Computed values

## C2Si5Sn (space group Cm), -1.5% biaxial strain in the (001) plane
DFT (r2SCAN) results
length of lattice vector a: 11.87 angstrom
cell parameter along the b axis: 3.502 angstrom
lattice parameter c: 6.245 angstrom
theoretical density: 3.669 g/cc
mean NN distance: 2.030 angstrom
minimum first-shell distance around Si: 1.883 angstrom

## NbO4V (space group Imm2)
DFT (PBE) results
atomic volume: 18 Å³ per atom

## MgZn3Cd2O6 (space group Cm)
PW91 results
reciprocal of the direction-averaged inverse hole effective mass: 0.435 m₀

## CrKNa2O3 (space group P4_2/mnm)
DFT (r2SCAN) results
total magnetic moment per atom: 0.0 μB/atom

## NiO3Zn2 (space group P-3m1), on the lattice of Mn2NiO3
DFT-LDA results
total magnetic moment per atom: 0.0 μB/atom

## HfO4Ti (space group I-4m2), +0.8% biaxial strain in the (001) plane
MACE-MPA-0 (machine-learned potential) results
strain energy: 1.400 meV atom⁻¹
mean in-plane stress (negative in compression): 2.147 GPa

## O2Si (space group Fddd), +0.5% biaxial strain in the (001) plane
DFT (PBEsol) results
calculated Eg^dir: 5.581 eV
observed: unstrained O2Si (P42/mnm): optical gap = 8.75 eV (single crystal, 290 K, optical absorption threshold)

## S3Si2Te (space group C2)
AM05 results
ΔHf: -0.5 eV atom⁻¹